tetragonal Mg2GeSe4 (space group No. 82)
functional: HSE06+D3
ΔHf: -0.91 eV per atom

cubic Li2PdBi (space group No. 216)
functional: r2SCAN+rVV10
ΔHf: -0.53 eV per atom

hexagonal Ti3Rh2In3 (space group No. 189)
functional: r2SCAN+rVV10
ΔHf: -0.56 eV per atom

monoclinic LiCd7PdRh15O32 (space group No. 8)
functional: DFT-r2SCAN
ΔHf: -1.06 eV per atom

TbOs2Si2 (space group I4/mmm)
functional: DFT-r2SCAN
ΔHf: -0.80 eV per atom

tetragonal CaLa2S3F2 (space group No. 139)
functional: DFT-r2SCAN
ΔHf: -3.15 eV per atom

hexagonal HfPt3 (space group No. 194)
functional: DFT-r2SCAN
ΔHf: -1.12 eV per atom

delafossite-type NdCuO2
functional: DFT-r2SCAN
ΔHf: -2.45 eV per atom

MnBrCl (space group Pmmn)
functional: r2SCAN+rVV10
ΔHf: -1.37 eV per atom

monoclinic lithium boronitride (space group No. 14)
functional: DFT-r2SCAN
ΔHf: -0.96 eV per atom
expt.: Li3BN2 (phase not stated): formation enthalpy -534.5 kJ/mol (298 K, oxide melt solution calorimetry)

orthorhombic BaPbSnF6 (space group No. 63)
functional: r2SCAN+rVV10
ΔHf: -3.06 eV per atom

antiperovskite Ca3SnO
functional: r2SCAN+rVV10
ΔHf: -1.85 eV per atom

hexagonal InAlS3 (space group No. 169)
functional: DFT-HSE06
ΔHf: -0.96 eV per atom

LiSbTeO6 (space group P312)
functional: optB86b-vdW
ΔHf: -1.34 eV per atom

tetragonal BiUO (space group No. 129)
functional: DFT-r2SCAN
ΔHf: -1.93 eV per atom

tetragonal K2NaMgH5 (space group No. 129)
functional: DFT-r2SCAN
ΔHf: -0.29 eV per atom

cubic Co20Ga3B6 (space group No. 225)
functional: DFT-r2SCAN
ΔHf: -0.12 eV per atom

monoclinic Ag2Re3Se6 (space group No. 15)
functional: DFT-r2SCAN
ΔHf: -0.36 eV per atom

orthorhombic Ir4ZnB3 (space group No. 38)
functional: DFT-r2SCAN
ΔHf: -0.30 eV per atom

cubic Ag3NbS4 (space group No. 215)
functional: DFT-r2SCAN
ΔHf: -0.53 eV per atom

cubic La3Bi (space group No. 221)
functional: DFT-PBE
ΔHf: -0.52 eV per atom

orthorhombic SmPtGe (space group No. 62)
functional: DFT-r2SCAN
ΔHf: -1.20 eV per atom

trigonal CaNdNi2 (space group No. 156)
functional: DFT-r2SCAN
ΔHf: -0.20 eV per atom

ZnAc2O4 (space group I4/mmm)
functional: DFT-r2SCAN
ΔHf: -2.96 eV per atom

monoclinic Zr6Pd11 (space group No. 12)
functional: DFT-r2SCAN
ΔHf: -0.76 eV per atom

PdTa2S6 (space group C2/m)
functional: r2SCAN+rVV10
ΔHf: -0.98 eV per atom

B2 YAg
functional: DFT-PBE
ΔHf: -0.35 eV per atom
expt.: formation enthalpy -53.6 kJ/mol

LuMg3 (space group I-43m)
functional: DFT-r2SCAN
ΔHf: 0.02 eV per atom

tetragonal Zr5Ga2Si (space group No. 140)
functional: DFT-r2SCAN
ΔHf: -0.62 eV per atom

hexagonal Rh3B2Bi (space group No. 187)
functional: r2SCAN+rVV10
ΔHf: -0.29 eV per atom

orthorhombic Rh4Hg2B3 (space group No. 38)
functional: r2SCAN+rVV10
ΔHf: -0.26 eV per atom

ScGa2 (space group Imma)
functional: DFT-PBE
ΔHf: -0.56 eV per atom